First-principles data

Calculations on Ag₂AuCoO₄ in Pm (keeping the Na₂AuCoO₄ lattice) with mBEEF yield a magnetization M of 0.00 μB/atom.

With PBEsol+SOC, we obtain for MnFe₂Al₃ in P4/mmm (at 12 GPa) a magnetization M of 0.51 μB/atom.

Calculations on L10 MnAl ((110) plane strained biaxially by -0.8%) with SCAN yield a magnetization M of 1.33 μB/atom.

Calculations on Mn2FeAl3 in P4/mmm (+2.25% shear strain between [001] and [110]) with v2-sregTM yield a magnetization M of 0.71 μB/atom.

Calculations on cubic SrNiO₃ with r²SCAN (remark: doubtful) yield a magnetization M of 0.21 μB/atom.

Calculations on Au2CrO2 in P-3m1 (-1% biaxial strain in the (0001) plane) with HISS (remark: doubtful: the k-mesh, or the interpolation on it, may be too coarse) yield a magnetization M of 0.60 μB/atom.

With GGA-PBEsol, we obtain for Ti₆WO₁₂ in R-3 (remark: doubtful: two programs disagree under PBEsol) a magnetization M of 0.31 μB/atom.

With HISS, we obtain for CoIr₃Pt₈ in C2/m a magnetization M of 0.91 μB/atom.

With GGA-PBEsol, we obtain for CuSc₂CrO₆ in C2/m a magnetization M of 0.11 μB/atom.

With WC, we obtain for Fe4Al3Si in P4/mmm a magnetization M of 0.18 μB/atom.

Calculations on GdSnAl₃ in I4mm (keeping the GdGaAl₃ lattice) with HSE yield a magnetization M of 1.44 μB/atom.

Calculations on MnSi4 in Im-3m with OFR2 yield a magnetization M of 0.29 μB/atom.

Calculations on Fe3Ge in Fm-3m (+3% biaxial strain in the (110) plane, other dimensions held) with r²SCAN yield a magnetization M of 1.91 μB/atom. In the lab, unstrained Fe3Ge (Fm-3m) shows a saturation moment per atom of 1.323 μB (saturation magnetisation).

With HSE, we obtain for Gd₃YO₄F₄ in Cm a magnetization M of 1.75 μB/atom.

With r2SCAN+rVV10, we obtain for Mn₂Fe₂Ni in I4mm (ε_[001] = +1%, uniaxial) a magnetization M of 2.81 μB/atom.

With HLE17, we obtain for Ta2Fe2Ir3Rh in Fmmm a magnetization M of 0.66 μB/atom.

Calculations on Na₃MnH₆ in R-3 with r²SCAN yield a magnetization M of 0.20 μB/atom.

Calculations on Zr2VCr in R-3m with HISS yield a magnetization M of 0.52 μB/atom.

With HSE, we obtain for BaCoSiO₆ in P312 (remark: not the ground state) a magnetization M of 0.33 μB/atom.

Calculations on CoMn₇ in Fm-3m (keeping the CoNi₇ lattice) with BLYP yield a magnetization M of 0.00 μB/atom.

Calculations on anti-ThCr2Si2-type Gd₂BiO₂ ((001) plane strained biaxially by +2%) with BLYP+U yield a magnetization M of 2.80 μB/atom.

Calculations on GdAuZn₂Ga in I-4m2 with PBEsol+SOC yield a magnetization M of 1.43 μB/atom.

With LDA (VWN), we obtain for Mn₄Co₃Ni in P4/mmm a magnetization M of 2.07 μB/atom.

Calculations on FeGaSi in F-43m (on the lattice of FeGaGe) with rSCAN (remark: doubtful: the cells may be in different spin or electronic states, so their differences needn't come from the stated change) yield a magnetization M of 0.63 μB/atom.